{"formula": "YBiCr2O6", "sg": "R3", "case": "+1.2% biaxial strain in the (0001) plane", "xc": "WC", "maximum local spin moment [Bohr magnetons]": 2.825}
{"formula": "Bi2FeAlO6", "sg": "C2/m", "case": "at 8 GPa", "xc": "HSE03", "remark": "doubtful: the k-mesh, or the interpolation on it, may be too coarse", "maximum local spin moment [Bohr magnetons]": 1.847}
{"formula": "TiVO4 (titanium vanadium oxide)", "sg": "Cm", "xc": "LDA", "maximum local spin moment [Bohr magnetons]": 0.940}
{"formula": "Ba2MgOsO6 (barium magnesium osmium oxide)", "sg": "Fm-3m", "case": "under an applied pressure of 3 GPa", "xc": "HSEsol", "maximum local spin moment [Bohr magnetons]": 0.924}
{"formula": "CoInFeO4", "sg": "Imma", "xc": "r²SCAN", "maximum local spin moment [Bohr magnetons]": 4.110}
{"formula": "ScTiO3 (scandium titanium oxide)", "sg": "R-3c", "xc": "HSE06+D3(BJ)", "maximum local spin moment [Bohr magnetons]": 0.642}
{"formula": "Eu3AlSb3 (europium aluminum antimonide)", "sg": "Cmce", "xc": "PBE+U", "maximum local spin moment [Bohr magnetons]": 6.740}
{"formula": "EuTiO3 (europium titanium oxide)", "sg": "Pm-3m", "xc": "GGA-PBE", "maximum local spin moment [Bohr magnetons]": 6.496}
{"formula": "clinopyroxene CaCoSi2O6", "case": "FM ordering", "xc": "r²SCAN", "maximum local spin moment [Bohr magnetons]": 2.707, "lab value": "CaCoSi2O6 (C2/c): ordered moment 3.3 μB (for Co, neutron powder diffraction)"}
{"formula": "Cs2MnAs2O7", "sg": "Cc", "xc": "r²SCAN", "maximum local spin moment [Bohr magnetons]": 4.530}
{"formula": "MnCdB4H16", "sg": "Cmm2", "case": "on the lattice of MgCdB4H16", "xc": "HSE", "maximum local spin moment [Bohr magnetons]": 3.979}
{"formula": "Na2FeCdAs2 (sodium iron cadmium arsenide)", "sg": "P-4m2", "case": "AFM, alternating (110) planes", "xc": "GGA-PBE", "maximum local spin moment [Bohr magnetons]": 2.910}
{"formula": "Eu2Os12As7 (europium osmium arsenide)", "sg": "P-6", "xc": "PBE+U", "maximum local spin moment [Bohr magnetons]": 6.660}
{"formula": "cubic Rb2MnF6", "xc": "GGA-PBEsol", "maximum local spin moment [Bohr magnetons]": 2.692}
{"formula": "KNaVO3 (potassium sodium vanadium oxide)", "sg": "C2/c", "xc": "r²SCAN", "maximum local spin moment [Bohr magnetons]": 1.010}
{"formula": "EuCdZnP2 (europium cadmium zinc phosphide)", "sg": "P3m1", "case": "(11-20) in-plane biaxial strain of -3%", "xc": "GGA-PBEsol", "maximum local spin moment [Bohr magnetons]": 6.535, "energy difference ΔE with respect to the unstrained lattice [meV/atom]": 16.20, "average in-plane normal stress (+ tensile, − compressive) [GPa]": -4.266}
{"formula": "AgInV2O6", "sg": "P4/mmm", "xc": "GGA-PBE", "remark": "doubtful", "maximum local spin moment [Bohr magnetons]": 0.522}
{"formula": "ZrV3O8 (zirconium vanadium oxide)", "sg": "C2/m", "case": "-3% strain applied along the [010] axis", "xc": "PBE+U", "maximum local spin moment [Bohr magnetons]": 1.033}
{"formula": "Ba3NiSi2O8", "sg": "C2/c", "xc": "r²SCAN", "maximum local spin moment [Bohr magnetons]": 1.740}
{"formula": "Li5Cr2Ni5O12 (lithium chromium nickel oxide)", "sg": "C2", "xc": "PBE+U", "maximum local spin moment [Bohr magnetons]": 2.240}
{"formula": "NaCo2BiO6", "sg": "P4mm", "xc": "PBE+U", "maximum local spin moment [Bohr magnetons]": 3.000}
{"formula": "Cr2Ag10Al3 intermetallic", "sg": "Immm", "xc": "GGA-PBE", "maximum local spin moment [Bohr magnetons]": 3.580}
{"formula": "Cd2FeGaO5 (cadmium iron gallium oxide)", "sg": "Cc", "xc": "r²SCAN", "maximum local spin moment [Bohr magnetons]": 4.060}
{"formula": "Ba2MnTcO6 (barium manganese technetium oxide)", "sg": "I4/mmm", "xc": "r²SCAN", "maximum local spin moment [Bohr magnetons]": 4.390}